Relaxed structures from a DFT study of Sc on B's site in BN (F-43m)

They can include metastable forms and reference structures, such as a clean host or a free molecule. Learned potentials proposed many of the starting structures, and made any amorphous part.

A periodic cell (B139N140Sc), relaxed in r2SCAN with forces of up to 0.23 eV/Å left:
280
Lattice="0 -10.829 -7.2194 10.829 7.2194 0 7.2194 0 10.829" pbc="T T T"
N 2.756 -8.076 -6.31
N 1.092 -9.736 -6.126
N 9.736 -4.701 -6.128
B 3.63 -9.014 -5.4
B 1.819 -7.199 -5.404
B 5.416 -7.221 -5.41
B 7.2 -5.427 -5.401
B 8.973 -3.643 -5.364
B 10.863 -1.752 -5.363
N 2.753 -9.921 -4.463
N 0.908 -8.073 -4.466
N 4.522 -8.119 -4.502
N 2.717 -6.307 -4.508
N 6.31 -6.323 -4.502
N 4.519 -4.511 -4.514
N 8.077 -4.518 -4.466
N 6.319 -2.706 -4.513
N 9.929 -2.709 -4.508
B 1.815 -9.01 -3.589
B 3.614 -7.216 -3.606
B 7.217 -7.225 -3.601
B 1.809 -5.413 -3.61
B 5.413 -5.415 -3.605
B 9.011 -5.427 -3.586
B 3.618 -3.612 -3.615
B 7.201 -3.611 -3.59
B 10.826 -3.609 -3.605
B 9.022 -1.802 -3.607
B 10.831 0.023 -3.588
N 2.71 -8.112 -2.697
N 6.318 -8.124 -2.7
N 4.513 -6.316 -2.706
N 8.117 -6.324 -2.694
N 2.717 -4.519 -2.713
N 6.308 -4.51 -2.697
N 9.922 -4.515 -2.702
N 4.525 -2.712 -2.714
N 8.119 -2.704 -2.702
N 11.728 -2.703 -2.706
N 6.319 -0.903 -2.709
N 9.923 -0.897 -2.703
N 8.12 0.901 -2.708
N 11.731 0.918 -2.694
B 3.608 -9.02 -1.803
B 5.415 -7.215 -1.806
B 3.614 -5.417 -1.804
B 7.216 -5.41 -1.802
B 10.828 -5.417 -1.801
B 1.818 -3.629 -1.816
B 5.416 -3.613 -1.8
B 9.022 -3.608 -1.802
B 12.627 -3.609 -1.809
B 3.633 -1.818 -1.817
B 7.22 -1.803 -1.802
B 10.825 -1.801 -1.804
B 5.418 -0.001 -1.806
B 9.021 0.001 -1.802
B 12.632 0.009 -1.799
B 7.219 1.802 -1.805
B 10.827 1.811 -1.8
N 1.092 -1.094 -1.092
N 4.506 -8.112 -0.909
N 8.123 -8.124 -0.9
N 2.705 -6.311 -0.9
N 6.319 -6.307 -0.911
N 9.926 -6.319 -0.899
N 4.522 -4.521 -0.9
N 8.122 -4.51 -0.9
N 11.729 -4.512 -0.903
N 2.753 -2.752 -0.908
N 6.318 -2.707 -0.9
N 9.925 -2.705 -0.901
N 13.521 -2.704 -0.915
N 4.517 -0.906 -0.904
N 8.12 -0.901 -0.899
N 11.726 -0.897 -0.903
N 6.316 0.9 -0.902
N 9.923 0.905 -0.9
N 8.117 2.702 -0.902
N 11.732 2.71 -0.9
N 9.928 4.508 -0.898
B 5.402 -9.011 -0.019
B 3.604 -7.211 -0.002
B 7.218 -7.2 -0.017
B 5.419 -5.413 -0.003
B 9.026 -5.413 0.001
B 12.631 -5.415 0
B 3.628 -3.627 0
B 7.221 -3.608 0.002
B 10.828 -3.608 -0.001
B 14.416 -3.606 -0.022
B 1.856 -1.856 -0.032
B 5.417 -1.807 0.002
B 9.023 -1.804 0.001
B 12.625 -1.8 -0.006
Sc 0.001 0 0.001
B 3.614 -0.003 0.001
B 7.218 -0.001 0.002
B 10.824 0.003 0
B 5.41 1.798 0.001
B 9.019 1.803 0.002
B 12.631 1.808 0.003
B 7.197 3.587 0.004
B 10.826 3.607 0.003
B 8.972 5.363 0.035
N 6.31 -8.076 0.859
N 4.505 -6.304 0.898
N 8.124 -6.313 0.9
N 11.73 -6.318 0.901
N 2.705 -4.51 0.905
N 6.319 -4.511 0.904
N 9.928 -4.509 0.901
N 13.531 -4.512 0.898
N 4.516 -2.71 0.906
N 8.122 -2.707 0.904
N 11.729 -2.704 0.9
N 15.294 -2.7 0.856
N 2.71 -0.9 0.902
N 6.317 -0.904 0.905
N 9.925 -0.901 0.904
N 13.522 -0.892 0.895
N 4.512 0.899 0.908
N 8.118 0.9 0.906
N 11.725 0.907 0.902
N 6.303 2.692 0.906
N 9.92 2.704 0.908
N 8.074 4.464 0.91
N 11.725 4.511 0.902
B 7.187 -8.974 1.754
B 5.402 -7.196 1.793
B 9.027 -7.218 1.804
B 7.221 -5.412 1.803
B 10.83 -5.412 1.802
B 5.417 -3.609 1.807
B 9.025 -3.609 1.804
B 12.632 -3.608 1.8
B 16.192 -3.576 1.753
B 3.611 -1.807 1.808
B 7.22 -1.806 1.807
B 10.828 -1.804 1.804
B 14.416 -1.79 1.79
B 5.415 -0.004 1.81
B 9.023 -0.001 1.807
B 12.625 0.008 1.803
B 7.213 1.796 1.81
B 10.824 1.805 1.808
B 14.431 1.812 1.806
B 9.009 3.587 1.821
B 12.631 3.61 1.808
B 1.855 0.034 1.858
B 10.793 5.364 1.858
N 6.127 -9.738 2.517
N 8.12 -8.119 2.71
N 6.315 -6.312 2.704
N 9.932 -6.313 2.705
N 4.51 -4.51 2.707
N 8.124 -4.512 2.707
N 11.734 -4.51 2.704
N 15.337 -4.509 2.709
N 6.32 -2.709 2.709
N 9.928 -2.707 2.706
N 13.533 -2.703 2.701
N 4.516 -0.906 2.713
N 8.122 -0.904 2.709
N 11.729 -0.9 2.705
N 15.295 -0.855 2.699
N 6.316 0.897 2.713
N 9.924 0.9 2.711
N 13.521 0.917 2.707
N 8.114 2.693 2.718
N 11.726 2.708 2.712
N 13.534 4.513 2.709
N 11.727 6.32 2.713
N 9.918 4.466 2.756
B 9.077 -8.973 3.644
B 7.22 -7.215 3.607
B 10.853 -7.199 3.612
B 5.412 -5.411 3.609
B 9.028 -5.414 3.606
B 12.64 -5.41 3.608
B 7.221 -3.611 3.609
B 10.833 -3.61 3.605
B 14.436 -3.607 3.607
B 5.417 -1.808 3.611
B 9.026 -1.806 3.609
B 12.634 -1.802 3.605
B 16.193 -1.752 3.574
B 3.63 0.002 3.634
B 7.219 -0.005 3.614
B 10.829 0 3.61
B 14.419 0.024 3.604
B 5.42 1.803 3.619
B 9.021 1.795 3.618
B 12.627 1.811 3.61
B 10.823 3.589 3.634
B 14.437 3.61 3.611
B 12.633 5.413 3.614
N 8.127 -6.317 4.51
N 11.747 -6.305 4.513
N 6.317 -4.513 4.51
N 9.932 -4.513 4.507
N 13.539 -4.511 4.513
N 4.511 -2.709 4.511
N 8.124 -2.711 4.51
N 11.736 -2.708 4.506
N 15.339 -2.709 4.507
N 6.319 -0.906 4.515
N 9.929 -0.905 4.511
N 13.537 -0.898 4.507
N 17.149 -0.898 4.508
N 4.525 0.902 4.528
N 8.121 0.896 4.517
N 11.731 0.902 4.513
N 15.338 0.909 4.512
N 9.926 2.692 4.528
N 13.534 2.709 4.514
N 11.731 4.509 4.519
N 13.537 6.315 4.517
B 7.22 -5.419 5.408
B 10.838 -5.409 5.413
B 5.414 -3.61 5.412
B 9.029 -3.616 5.406
B 12.638 -3.608 5.412
B 7.221 -1.81 5.413
B 10.837 -1.808 5.406
B 14.439 -1.802 5.412
B 5.419 -0.002 5.422
B 9.027 -0.005 5.415
B 12.64 0 5.408
B 16.242 0.004 5.414
B 7.222 1.802 5.419
B 10.829 1.798 5.421
B 14.439 1.809 5.415
B 9.024 3.602 5.422
B 12.634 3.61 5.419
B 14.438 5.412 5.415
N 8.125 -4.526 6.302
N 6.317 -2.712 6.313
N 9.937 -2.716 6.303
N 8.126 -0.909 6.315
N 11.746 -0.904 6.302
N 15.342 -0.902 6.315
N 6.318 0.903 6.32
N 9.931 0.896 6.318
N 13.538 0.904 6.315
N 17.144 0.906 6.319
N 11.733 2.705 6.32
N 15.341 2.709 6.318
N 13.536 4.512 6.32
N 15.338 6.314 6.316
B 7.223 -3.632 7.197
B 9.04 -1.821 7.197
B 12.641 -1.805 7.212
B 7.222 -0.003 7.217
B 10.853 -0.006 7.2
B 14.439 0.001 7.218
B 9.027 1.802 7.221
B 12.637 1.805 7.22
B 16.241 1.805 7.219
B 10.83 3.608 7.22
B 14.439 3.61 7.22
B 16.243 5.412 7.217
N 8.13 -2.755 8.075
N 6.32 -0.901 8.119
N 9.975 -0.912 8.076
N 8.12 0.896 8.121
N 11.738 0.902 8.119
N 9.927 2.705 8.123
N 13.538 2.707 8.122
N 17.143 2.705 8.12
N 15.341 4.512 8.123
B 7.253 -1.858 8.973
B 9.077 -0.036 8.974
B 10.833 1.804 9.024
B 12.634 3.609 9.022
B 16.241 3.607 9.024
B 14.436 5.414 9.022
N 9.931 0.898 9.931
N 11.735 2.708 9.925
N 13.534 4.509 9.925

A periodic cell (B63N64Sc, charge +1, net moment 1 μB), relaxed in HSE06 with forces of up to 0.26 eV/Å left:
128
Lattice="-7.2194 0 7.2194 0 7.2194 7.2194 -7.2194 7.2194 0" pbc="T T T"
Sc -7.222 7.214 0.2
N -2.706 2.703 2.693
N -4.512 4.509 2.693
N -6.327 6.323 2.678
N -8.11 8.107 2.678
B -1.809 1.806 3.6
B -3.609 3.606 3.6
B -0.004 3.618 3.614
B -5.409 5.406 3.599
B -7.218 7.215 3.606
B -3.598 7.213 3.615
B -5.404 9.031 3.627
N -4.51 2.705 4.498
N -6.312 4.511 4.498
N -2.708 4.507 4.498
N -8.12 6.314 4.504
N -4.513 6.309 4.498
N -9.923 8.122 4.499
N -6.317 8.117 4.503
N -8.125 9.921 4.499
B -3.603 1.806 5.399
B -9.023 3.611 5.413
B -5.409 3.611 5.398
B -1.809 3.6 5.399
B -10.823 5.412 5.413
B -7.214 5.411 5.409
B -3.614 5.406 5.399
B -9.023 7.219 5.41
B -5.414 7.211 5.408
B -7.222 9.02 5.409
B -3.614 9.021 5.412
B -5.415 10.821 5.412
N -6.307 2.712 6.306
N -8.117 4.511 6.31
N -4.511 4.508 6.301
N -9.923 6.317 6.311
N -6.316 6.313 6.309
N -2.715 6.304 6.307
N -11.722 8.127 6.308
N -8.122 8.119 6.309
N -4.514 8.114 6.309
N -9.926 9.924 6.302
N -6.32 9.921 6.31
N -8.13 11.72 6.308
B -5.346 1.869 7.203
B -7.21 3.614 7.21
B -3.61 3.606 7.193
B -1.873 5.343 7.202
B -9.02 5.414 7.216
B -5.413 5.411 7.211
B -10.82 7.224 7.211
B -7.219 7.216 7.215
B -3.618 7.207 7.209
B -9.024 9.02 7.212
B -5.417 9.017 7.216
B -7.227 10.817 7.21
B -3.609 10.826 7.217
N -8.109 2.708 8.11
N -9.923 4.512 8.116
N -6.312 4.512 8.115
N -11.727 6.325 8.111
N -8.12 6.316 8.116
N -4.514 6.31 8.116
N -9.924 8.123 8.117
N -6.318 8.117 8.115
N -2.711 8.106 8.111
N -8.126 9.921 8.116
N -4.515 9.921 8.116
N -11.688 9.967 8.127
N -9.97 11.685 8.128
N -6.329 11.725 8.11
N -13.285 8.368 8.301
N -8.376 13.278 8.305
B -9.024 3.612 9.02
B -5.405 3.631 9.028
B -10.823 5.411 9.021
B -7.219 5.415 9.02
B -3.634 5.402 9.028
B -9.021 7.216 9.021
B -5.418 7.216 9.02
B -10.805 9.03 9.028
B -7.219 9.018 9.02
B -3.615 9.022 9.02
B -9.033 10.802 9.029
B -5.414 10.82 9.02
B -7.189 1.878 9.064
B -12.556 7.245 9.066
B -1.882 7.188 9.066
B -7.247 12.552 9.067
N -8.122 4.511 9.918
N -9.925 6.313 9.918
N -6.317 6.314 9.92
N -8.121 8.119 9.921
N -4.513 8.119 9.918
N -9.923 9.92 9.932
N -6.316 9.922 9.918
N -11.735 11.732 9.932
N -11.69 8.13 9.959
N -13.525 9.964 9.959
N -8.134 11.687 9.96
N -9.968 13.521 9.96
B -9.023 5.412 10.821
B -5.416 5.414 10.825
B -7.219 7.216 10.822
B -3.621 7.221 10.835
B -9.023 9.019 10.825
B -5.415 9.021 10.82
B -10.829 10.826 10.834
B -7.215 10.814 10.835
B -9.034 12.62 10.848
N -8.122 6.314 11.718
N -9.943 8.115 11.71
N -6.316 8.119 11.717
N -11.73 9.925 11.735
N -8.117 9.94 11.711
N -13.54 11.711 11.71
N -9.928 11.727 11.736
N -11.714 13.537 11.711
B -9.048 7.231 12.596
B -7.234 9.044 12.597
B -14.423 12.608 12.596
B -12.61 14.421 12.597
N -8.243 8.239 13.394
N -13.412 13.411 13.394
N -9.946 9.943 13.535
N -11.711 11.708 13.535
B -9.054 9.051 14.402
B -12.601 12.6 14.403

A periodic cell (B63N64Sc), relaxed in HSE06:
128
Lattice="-7.2194 0 7.2194 0 7.2194 7.2194 -7.2194 7.2194 0" pbc="T T T"
Sc -7.22 7.219 0.025
B -1.806 3.611 1.805
B -3.608 5.413 1.805
N -2.707 2.706 2.704
N -4.513 4.512 2.704
N -6.322 6.32 2.705
N -8.118 8.117 2.705
B -1.806 1.805 3.611
B -3.61 3.609 3.609
B -5.414 5.413 3.611
B -1.806 5.413 3.607
B -7.22 7.218 3.613
B -5.409 9.029 3.622
N -4.513 2.706 4.51
N -6.316 4.512 4.51
N -2.708 4.511 4.51
N -8.123 6.315 4.512
N -4.513 6.315 4.51
N -9.926 8.122 4.51
N -6.316 8.122 4.512
N -8.123 9.925 4.51
B -3.608 1.805 5.413
B -5.414 3.611 5.413
B -1.806 3.607 5.413
B -7.219 5.414 5.415
B -3.612 5.413 5.414
B -9.024 7.22 5.415
B -5.415 7.217 5.415
B -7.221 9.023 5.415
B -3.62 9.028 5.409
B -5.41 10.818 5.41
N -6.32 2.708 6.318
N -8.123 4.513 6.314
N -4.513 4.512 6.313
N -9.925 6.315 6.314
N -6.318 6.316 6.315
N -2.71 6.318 6.318
N -11.73 8.119 6.318
N -8.122 8.121 6.315
N -4.514 8.121 6.314
N -9.927 9.925 6.313
N -6.317 9.924 6.314
N -8.12 11.728 6.318
B -7.219 3.612 7.219
B -9.024 5.414 7.22
B -5.415 5.414 7.218
B -10.826 7.22 7.219
B -7.22 7.218 7.219
B -3.614 7.217 7.219
B -9.025 9.023 7.218
B -5.415 9.023 7.22
B -12.588 9.07 7.249
B -10.83 10.828 7.222
B -7.221 10.825 7.219
B -9.071 12.586 7.249
N -8.118 2.708 8.116
N -9.927 4.511 8.12
N -6.316 4.513 8.121
N -11.73 6.32 8.116
N -8.122 6.316 8.119
N -4.514 6.314 8.121
N -9.925 8.122 8.121
N -6.318 8.12 8.119
N -2.71 8.117 8.116
N -8.124 9.924 8.121
N -4.513 9.925 8.12
N -11.699 9.958 8.122
N -9.96 11.698 8.122
N -6.322 11.729 8.116
N -13.35 8.307 8.301
N -8.309 13.349 8.301
B -7.221 5.414 9.024
B -9.024 7.218 9.024
B -5.415 7.219 9.024
B -10.818 9.03 9.03
B -7.219 9.023 9.024
B -3.612 9.023 9.024
B -12.628 10.839 9.03
B -9.031 10.817 9.03
B -5.415 10.826 9.024
B -10.841 12.626 9.03
B -12.587 7.251 9.069
B -14.406 9.071 9.07
B -7.253 12.585 9.07
B -9.073 14.405 9.07
N -8.123 4.511 9.924
N -9.927 6.315 9.924
N -6.316 6.315 9.922
N -8.123 8.122 9.923
N -4.513 8.122 9.924
N -9.927 9.926 9.926
N -6.316 9.926 9.924
N -11.732 11.73 9.926
N -11.699 8.123 9.957
N -13.535 9.958 9.957
N -8.124 11.698 9.957
N -9.96 13.533 9.957
B -10.829 7.222 10.83
B -7.22 7.218 10.825
B -9.03 9.028 10.82
B -5.415 9.024 10.826
B -14.436 10.829 10.83
B -10.83 10.828 10.83
B -7.223 10.827 10.83
B -12.629 12.628 10.82
B -9.031 12.627 10.841
B -10.83 14.435 10.83
N -8.12 6.318 11.725
N -9.957 8.122 11.7
N -6.32 8.119 11.725
N -11.732 9.926 11.731
N -8.124 9.955 11.7
N -13.535 11.701 11.7
N -9.928 11.73 11.73
N -11.702 13.534 11.7
B -9.066 7.248 12.59
B -7.25 9.064 12.59
B -9.03 10.838 12.629
B -14.409 12.591 12.59
B -10.82 12.628 12.628
B -12.593 14.408 12.59
N -8.295 8.293 13.356
N -13.364 13.363 13.356
N -9.957 9.955 13.533
N -11.703 11.701 13.533
B -9.068 9.066 14.405
B -10.83 10.828 14.435
B -12.592 12.59 14.405

A periodic cell (B63N64Sc, charge +1, net moment 1 μB), relaxed in HSE06 with forces of up to 0.46 eV/Å left:
128
Lattice="-7.2194 0 7.2194 0 7.2194 7.2194 -7.2194 7.2194 0" pbc="T T T"
B -3.602 3.601 0.013
B -5.344 5.347 0.005
B -3.615 1.81 1.81
B -5.413 3.608 1.814
B -1.81 3.614 1.809
B -3.608 5.412 1.814
N -2.713 2.712 2.71
N -4.517 4.517 2.708
N -6.326 6.324 2.71
N -8.128 8.126 2.714
B -3.607 0.014 3.606
B -5.413 1.815 3.606
B -1.811 1.811 3.615
B -7.223 3.611 3.616
B -3.614 3.614 3.613
B -0.013 3.604 3.604
B -9.03 5.413 3.622
B -5.418 5.417 3.618
B -1.815 5.413 3.606
B -7.226 7.225 3.618
B -3.613 7.222 3.615
B -5.415 9.027 3.621
N -4.516 2.711 4.513
N -6.32 4.516 4.514
N -2.711 4.516 4.513
N -8.126 6.319 4.514
N -4.517 6.319 4.514
N -9.931 8.127 4.514
N -6.321 8.125 4.514
N -8.128 9.93 4.515
B -5.35 0.013 5.344
B -0.009 5.35 5.342
B -3.608 1.816 5.412
B -9.026 3.617 5.416
B -5.418 3.618 5.417
B -1.816 3.609 5.412
B -10.8 5.406 5.406
B -7.221 5.418 5.419
B -3.619 5.417 5.417
B -9.024 7.223 5.416
B -5.419 7.22 5.419
B -7.224 9.023 5.416
B -3.619 9.025 5.415
B -5.407 10.8 5.406
N -6.323 2.713 6.321
N -8.125 4.515 6.318
N -4.517 4.516 6.317
N -9.927 6.317 6.315
N -6.321 6.319 6.318
N -2.714 6.322 6.322
N -11.736 8.118 6.318
N -8.125 8.124 6.317
N -4.516 8.124 6.318
N -9.929 9.929 6.316
N -6.318 9.927 6.315
N -8.117 11.739 6.321
B -7.224 3.616 7.224
B -3.615 3.612 7.222
B -9.023 5.416 7.222
B -5.419 5.418 7.221
B -10.822 7.222 7.219
B -7.222 7.221 7.22
B -3.618 7.223 7.225
B -9.026 9.025 7.219
B -5.417 9.022 7.223
B -12.605 9.076 7.25
B -7.222 10.822 7.219
B -9.081 12.603 7.253
N -8.125 2.715 8.124
N -9.93 4.516 8.124
N -6.319 4.515 8.123
N -11.737 6.323 8.113
N -8.124 6.319 8.121
N -4.516 6.318 8.124
N -9.929 8.123 8.121
N -6.32 8.124 8.121
N -2.716 8.124 8.126
N -8.124 9.929 8.121
N -4.517 9.93 8.124
N -11.707 9.954 8.123
N -9.958 11.704 8.124
N -6.325 11.739 8.113
N -13.394 8.289 8.281
N -8.302 13.389 8.294
B -5.415 3.619 9.027
B -7.223 5.415 9.022
B -3.622 5.413 9.029
B -9.025 7.219 9.024
B -5.417 7.223 9.022
B -10.822 9.03 9.03
B -7.22 9.025 9.024
B -9.032 10.82 9.031
B -12.603 7.255 9.076
B -14.428 9.069 9.068
B -7.258 12.601 9.081
B -9.074 14.428 9.073
N -8.128 4.515 9.927
N -9.929 6.318 9.925
N -6.317 6.316 9.923
N -8.123 8.123 9.925
N -4.516 8.127 9.927
N -9.927 9.925 9.926
N -6.319 9.929 9.925
N -11.731 11.729 9.922
N -11.706 8.124 9.954
N -13.539 9.957 9.956
N -8.126 11.704 9.956
N -9.962 13.537 9.96
B -5.407 5.405 10.8
B -7.22 7.22 10.819
B -9.029 9.028 10.824
B -10.828 10.826 10.828
N -8.118 6.321 11.729
N -9.952 8.123 11.708
N -6.32 8.119 11.728
N -11.73 9.922 11.729
N -8.124 9.951 11.709
N -13.522 11.696 11.695
N -9.924 11.728 11.73
N -11.698 13.52 11.695
B -9.069 7.25 12.606
B -7.249 9.069 12.606
N -13.275 13.282 13.261
N -8.267 8.267 13.4
N -9.952 9.951 13.538
N -11.698 11.697 13.519
B -9.06 9.059 14.429
Sc -14.371 14.35 14.415

A periodic cell (B63N64Sc, charge +2), relaxed in HSE06 with forces of up to 0.11 eV/Å left:
128
Lattice="-7.2194 0 7.2194 0 7.2194 7.2194 -7.2194 7.2194 0" pbc="T T T"
Sc -7.22 7.22 0.156
N -2.706 2.705 2.7
N -4.514 4.513 2.7
N -6.327 6.326 2.692
N -8.112 8.111 2.692
B -1.81 1.809 3.602
B -3.61 3.609 3.601
B -5.411 5.409 3.601
B -7.22 7.218 3.606
B -3.601 7.215 3.612
N -4.511 2.708 4.505
N -6.316 4.514 4.506
N -2.709 4.51 4.505
N -8.124 6.315 4.509
N -4.516 6.315 4.506
N -9.924 8.122 4.506
N -6.316 8.122 4.509
N -8.123 9.923 4.506
B -3.606 1.807 5.399
B -5.412 3.613 5.399
B -1.809 3.605 5.399
B -7.218 5.414 5.409
B -3.615 5.41 5.399
B -9.024 7.221 5.409
B -5.415 7.216 5.409
B -7.222 9.023 5.409
B -3.615 9.025 5.41
B -5.413 10.823 5.41
N -6.31 2.715 6.316
N -8.121 4.514 6.315
N -4.513 4.511 6.31
N -9.924 6.318 6.315
N -6.318 6.316 6.314
N -2.717 6.309 6.316
N -11.723 8.128 6.316
N -8.122 8.121 6.314
N -4.515 8.119 6.315
N -9.927 9.925 6.31
N -6.319 9.923 6.315
N -8.13 11.722 6.316
B -5.356 1.862 7.208
B -7.216 3.617 7.212
B -3.61 3.609 7.188
B -9.023 5.415 7.216
B -5.417 5.415 7.211
B -1.864 5.355 7.208
B -10.82 7.223 7.211
B -7.22 7.218 7.214
B -3.619 7.214 7.211
B -9.023 9.022 7.211
B -5.417 9.022 7.216
B -7.224 10.819 7.211
N -8.111 2.71 8.118
N -9.925 4.513 8.12
N -6.313 4.514 8.122
N -11.728 6.327 8.117
N -8.121 6.317 8.12
N -4.516 6.312 8.122
N -9.923 8.125 8.122
N -6.319 8.12 8.12
N -2.712 8.11 8.117
N -8.127 9.922 8.122
N -4.514 9.924 8.12
N -11.688 9.969 8.14
N -9.971 11.687 8.14
N -6.329 11.727 8.117
N -13.291 8.366 8.314
N -8.367 13.291 8.313
B -9.026 3.614 9.021
B -5.409 3.632 9.026
B -10.824 5.412 9.021
B -7.221 5.417 9.02
B -3.633 5.407 9.026
B -9.021 7.217 9.02
B -5.418 7.22 9.02
B -10.807 9.029 9.026
B -7.218 9.02 9.02
B -3.616 9.025 9.021
B -9.031 10.805 9.026
B -5.413 10.823 9.021
B -7.187 1.874 9.061
B -12.565 7.25 9.06
B -1.875 7.187 9.061
B -7.252 12.563 9.061
N -8.122 4.512 9.924
N -9.926 6.316 9.924
N -6.316 6.315 9.926
N -8.123 8.122 9.926
N -4.513 8.12 9.924
N -9.925 9.923 9.939
N -6.318 9.925 9.924
N -11.734 11.733 9.939
N -11.69 8.136 9.967
N -13.522 9.967 9.968
N -8.138 11.689 9.967
N -9.969 13.52 9.967
B -7.223 3.618 10.832
B -9.024 5.413 10.82
B -5.416 5.415 10.823
B -7.22 7.218 10.821
B -3.619 7.222 10.832
B -12.623 9.034 10.844
B -9.024 9.022 10.823
B -5.415 9.024 10.82
B -10.829 10.828 10.83
B -7.217 10.819 10.832
B -9.036 12.622 10.843
N -8.122 6.316 11.726
N -9.949 8.121 11.713
N -6.318 8.12 11.726
N -11.729 9.928 11.741
N -8.122 9.947 11.714
N -13.537 11.709 11.714
N -9.93 11.728 11.741
N -11.71 13.535 11.713
B -9.053 7.237 12.594
B -7.241 9.05 12.593
B -9.027 10.833 12.629
B -14.419 12.606 12.594
B -10.824 12.632 12.629
B -12.607 14.419 12.594
N -8.262 8.259 13.386
N -13.398 13.397 13.387
N -9.95 9.949 13.54
N -11.709 11.708 13.54
B -9.061 9.059 14.403
B -10.83 10.828 14.434
B -12.598 12.598 14.403

A periodic cell (B63N64Sc, charge -2), relaxed in HSE06 with forces of up to 0.22 eV/Å left:
128
Lattice="-7.2194 0 7.2194 0 7.2194 7.2194 -7.2194 7.2194 0" pbc="T T T"
N -2.703 2.708 2.702
N -4.51 4.517 2.702
N -6.315 6.327 2.707
N -8.115 8.121 2.708
B -5.413 1.806 3.614
B -7.221 3.617 3.612
B -3.607 3.612 3.61
B -9.024 5.413 3.62
B -5.413 5.42 3.615
B -10.825 7.218 3.613
B -7.217 7.223 3.616
B -9.019 9.026 3.618
N -4.508 2.71 4.507
N -6.312 4.515 4.508
N -2.706 4.514 4.507
N -8.12 6.32 4.51
N -4.509 6.32 4.508
N -9.925 8.127 4.508
N -6.313 8.126 4.51
N -8.119 9.93 4.508
B -3.607 1.806 5.407
B -5.413 3.613 5.407
B -1.8 3.61 5.407
B -10.817 5.412 5.405
B -7.217 5.418 5.405
B -3.608 5.42 5.406
B -9.022 7.224 5.405
B -5.411 7.223 5.407
B -7.216 9.028 5.406
N -6.317 2.715 6.317
N -8.119 4.518 6.312
N -4.509 4.515 6.309
N -9.92 6.321 6.313
N -6.314 6.319 6.313
N -2.706 6.324 6.311
N -11.729 8.121 6.317
N -8.119 8.126 6.314
N -4.511 8.125 6.313
N -9.924 9.93 6.309
N -6.314 9.928 6.312
N -8.117 11.727 6.312
Sc -7.211 0.033 7.243
B -10.826 3.615 7.216
B -7.22 3.617 7.226
B -9.022 5.417 7.222
B -5.407 5.416 7.222
B -10.821 7.221 7.224
B -7.215 7.224 7.22
B -3.61 7.223 7.223
B -9.024 9.032 7.221
B -5.411 9.028 7.221
B -10.823 10.835 7.226
B -7.215 10.829 7.224
B -12.582 9.078 7.258
B -9.059 12.592 7.25
N -8.116 2.72 8.115
N -9.925 4.516 8.118
N -6.311 4.518 8.118
N -11.724 6.326 8.115
N -8.117 6.322 8.116
N -4.512 6.319 8.118
N -9.92 8.128 8.118
N -6.315 8.125 8.117
N -2.713 8.121 8.114
N -8.121 9.928 8.119
N -4.508 9.93 8.116
N -11.687 9.967 8.12
N -9.958 11.705 8.118
N -6.315 11.723 8.115
N -13.335 8.332 8.303
N -8.297 13.343 8.281
B -9.018 3.617 9.015
B -5.404 3.622 9.024
B -10.824 5.421 9.015
B -7.218 5.415 9.017
B -3.615 5.412 9.022
B -9.023 7.221 9.018
B -5.408 7.225 9.018
B -10.814 9.036 9.023
B -7.214 9.031 9.018
B -3.611 9.025 9.014
B -9.026 10.828 9.022
B -5.414 10.828 9.014
B -7.241 12.6 9.042
B -9.05 14.41 9.04
B -12.592 7.257 9.053
B -14.409 9.068 9.054
N -8.121 4.518 9.923
N -9.922 6.319 9.922
N -6.313 6.319 9.919
N -8.12 8.127 9.919
N -4.51 8.127 9.923
N -9.922 9.932 9.923
N -6.312 9.929 9.924
N -11.728 11.736 9.923
N -11.695 8.127 9.957
N -13.535 9.963 9.96
N -8.117 11.709 9.955
N -9.95 13.541 9.951
B -9.021 5.419 10.833
B -10.826 7.228 10.832
B -7.217 7.222 10.828
B -12.626 9.036 10.843
B -9.026 9.035 10.822
B -14.432 10.834 10.834
B -10.825 10.835 10.834
B -12.627 12.631 10.824
N -8.119 6.323 11.723
N -9.956 8.13 11.695
N -6.317 8.121 11.724
N -11.727 9.932 11.727
N -8.122 9.964 11.692
N -13.531 11.705 11.695
N -9.924 11.735 11.727
N -11.698 13.535 11.698
B -9.059 7.257 12.585
B -10.836 9.035 12.624
B -7.251 9.07 12.581
B -12.625 10.826 12.623
B -9.027 10.841 12.622
B -14.405 12.597 12.589
B -12.598 14.405 12.586
N -8.3 8.313 13.339
N -13.367 13.354 13.351
N -9.955 9.96 13.534
N -11.698 11.707 13.533
B -9.049 9.056 14.417
B -12.611 12.607 14.417
